Task: estimate the HSE06@PBE result for alpha-Si3N4 (space group P31c).
Answer: computed E_gap 6.2 eV
Experimentally, Si3N4 (P31c) has an optical gap of 5.6 eV (powder, diffuse reflectance edge).

Q: What does GW (G₀W₀@PBE) give for MgO (magnesium oxide) (at a pressure of 3 GPa)?
A: The computed E_gap is 7.6 eV.
When MgO (Fm-3m) at ambient pressure is measured, the band gap is 7.6 eV.

Q: What does HSE06@PBE give for RbLiTa2O6 (rubidium lithium tantalum oxide) (space group Fm-3m) (at a pressure of 2.5 GPa)?
A: The computed E_gap is 4.0 eV.

Q: What does LDA (VWN) give for intermetallic Ta2WMo2 (space group Fmmm) (uniaxially strained by +1.6% along [001])?
A: The computed E_gap is 0.0 eV.

Task: estimate the DFT-PBEsol result for HfTaSi2 (hafnium tantalum silicide) (space group R-3m) (uniaxially strained by -2% along [11-20]).
Answer: computed E_gap 0.0 eV

Q: What does HSEsol give for Zn6SSe3Te2 (space group P3m1)?
A: The computed E_gap is 1.3 eV.

Task: estimate the GW (G₀W₀@LDA) result for wurtzite GaP (space group P63mc) (uniaxially strained by +1.6% along [11-20]).
Answer: computed E_gap 1.9 eV
In the lab, GaP (wurtzite, P63mc) shows a band gap of 2.13 eV (nanostructure, 4 K).

Task: estimate the r2SCAN+rVV10 result for VTaSe4 (space group Cmmm).
Answer: computed E_gap 0.0 eV

Q: What does TASK give for GeSb2Te4 (space group I-4m2) (at 4 GPa)?
A: The computed E_gap is 0.0 eV.

Q: What does revPBE give for ScAgO3 (scandium silver oxide) (space group P63cm) (at a pressure of 4 GPa)?
A: The computed E_gap is 0.0 eV.

Task: estimate the PBEsol0 result for ordered Sc0.8In0.2N (space group R-3m).
Answer: computed E_gap 2.1 eV

Q: What does DFT-PBE give for InGa3O6 (space group Cm) (-3% uniaxial strain along [100], other dimensions held)?
A: The computed E_gap is 1.8 eV.
In experiments on (In0.25Ga0.75)2O3 (alloy), the band gap is 4.55 eV (PLD film).